Simulation summary

| Compound | Space group | Case | measured | Functional | Remark | Result |
|---|---|---|---|---|---|---|
| Ti5Ga3 | Cmmm | - | Ti5Ga3 (P63/mcm): volume 16.55 Å³/atom (diffraction) | r²SCAN | - | volume 15.9 Å³ per atom |
| TiIn2CoO6 | R3, No. 146 | - | - | r²SCAN | doubtful | directionally averaged hole effective mass (harmonic mean) 4.398 m0 |
| cesium hexafluoromanganate(IV) | P-3m1, No. 164 | -2% biaxial strain in the (0001) plane | - | LDA | - | net spin moment 0.33 Bohr magnetons per atom |
| BiHgNaCs | R3m, No. 160 | - | - | HSE06 | doubtful: it includes the strain energy of another functional's geometry | ΔHf -0.27 eV/atom |
| Cu2Mn | Cmcm, No. 63 | - | - | MACE-MPA-0 (machine-learned potential) | - | volume 12.8 Å³ per atom |
| Pt3Ni4 | C2/m | - | - | PET-OMat-S (machine-learned potential) | - | ΔHf -0.08 eV/atom |
| L12 TiCo3 | Pm-3m | +1.5% uniaxial strain along [111] | unstrained TiCo3 (Pm-3m): volume 11.38 Å³/atom (diffraction) | EAM (force field) | - | volume 12.7 Å³ per atom |
| Mn2Ir2Co2GaSi | P-4m2 | - | - | r²SCAN | - | net spin moment 1.14 Bohr magnetons per atom |
| δ-Al3Ni2 | P-3m1 | +4.5% shear strain between [1-100] and [11-20] | - | LDA (VWN) | - | electronic DOS in a window of about ±0.2 eV centered on the Fermi energy 0.263 states/eV per atom |
| UPb2P2O10 | C2/m, No. 12 | - | UPb2P2O10 (P-1): volume 15.35 Å³/atom (diffraction) | HISS | doubtful: it relaxed to a cell whose proportions differ from the given one's by over 8% | volume 17.1 Å³ per atom |
| MnNi3Sc2Ge4 | P-4m2, No. 115 | - | - | PBEsol | - | calculated band-gap energy 0.00 eV |
| CoRb3H6 | Fm-3m, No. 225 | - | - | MACE-MPA-0 (machine-learned potential) | - | volume 15.0 Å³ per atom |
| PbAs | P6_3/mmc, No. 194 | - | - | r²SCAN+rVV10 | - | density 8.864 g/cc; mean nearest-neighbour (NN) spacing 2.983 angstrom; lattice parameter a 4.099 angstrom; c-axis length 7.263 angstrom; minimum Pb–neighbor distance d_min 2.983 angstrom |
| Y8C2BiAs3 | Amm2, No. 38 | on the lattice of Y8C2BiSb3 | - | r²SCAN | - | mean nearest-neighbour (NN) spacing 2.657 angstrom; average of the 9 shortest interatomic distances from the As site 3.296 angstrom |
| Ti4MoAl3 | P4/mmm | - | - | RPA@r²SCAN | - | ΔHf -0.32 eV/atom |
| PbAuPdZr | F-43m, No. 216 | - | - | TM | - | ΔHf -0.36 eV/atom |
| PdCo2Ti3Si3 | Cm, No. 8 | - | - | PET-OMat-S (machine-learned potential) | - | ΔHf -0.41 eV/atom |
| Y5O7 | C2/m | +4.5% uniaxial strain along [010] | - | r²SCAN | - | largest Y–ligand distance in the first coordination shell 2.586 angstrom; mean ε_trans -0.958 % |
| SiGeS4 | P1 | - | - | PBEsol | - | ΔHf -0.51 eV/atom |
| MgZrN2 | I41/amd | - | - | r²SCAN | - | Debye temperature ΘD from the average sound velocity 766.1 K |
| zinc tantalate | P4_2/mnm, No. 136 | +1.5% biaxial strain in the (100) plane | - | TASK | - | median energy of optical transitions 8.445 eV |
| Ag2TeCl6 | R-3 | - | - | HSE06+D3(BJ) | - | calculated band-gap energy 3.47 eV |
| SnCu2Te3 | Imm2, No. 44 | - | - | PBEsol+D3 | - | electronic DOS in a window of about ±0.2 eV centered on the Fermi energy 0.143 states/eV per atom |
| AlGa3P2SbAs | P1, No. 1 | at 2 GPa | - | HSE06 | - | lattice parameter a 7.641 angstrom; unit-cell edge length b 7.652 angstrom; c-axis length 7.953 angstrom; density 4.595 g/cc; mean nearest-neighbour (NN) spacing 2.390 angstrom; distance from phosphorus to the closest atom in its first coordination shell 2.338 angstrom |
| NbTeSe | P-3m1, No. 164 | - | - | HSE06+D3(BJ) | - | volume 22.1 Å³ per atom |
| C10H10AgN2S8 | P-1, No. 2 | - | - | LDA | - | calculated band-gap energy 0.00 eV |
| FeGeO2 | P4/nmm, No. 129 | - | - | r²SCAN+rVV10 | not the ground state | electronic DOS in a window of about ±0.2 eV centered on the Fermi energy 0.058 states/eV per atom; spin polarization ratio near the Fermi energy -79.81 %; maximum spin magnetic moment on a single atom 3.639 μB |
| W2HfN | P4/nmm, No. 129 | on the lattice of HfTa2N | - | PBEsol | - | mean nearest-neighbour (NN) spacing 2.372 angstrom; mean distance between the W site and its first-shell neighbors 2.733 angstrom |
| Mg2AgGaSeO3 | Cm | - | - | MN12-SX | - | calculated lowest direct band-gap energy E_dir 2.498 eV |
| PbHgMg4Se4Te2 | Cm, No. 8 | - | - | PBEsol | - | volume 30.3 Å³ per atom |
| BiSc2Sb | P-6m2, No. 187 | - | - | MACE-MPA-0 (machine-learned potential) | - | polycrystalline shear modulus in the Voigt-Reuss-Hill approximation 36.85 GPa; E_Hill 92.14 GPa; ω_max(Γ) of the simulation cell 230.4 cm^-1; energy relative to the P3m1 ordering with 25% unlike pairs -0.373 meV/atom; polycrystalline Poisson's ratio ν (Hill average) 0.250; isotropic aggregate VP 4.108 km s⁻¹ |
| C14H8AgP6O2 | P-1 | at 3 GPa | - | HSE06+D3(BJ) | - | electronic DOS in a window of about ±0.4 eV centered on the Fermi energy 0.080 states/eV per atom |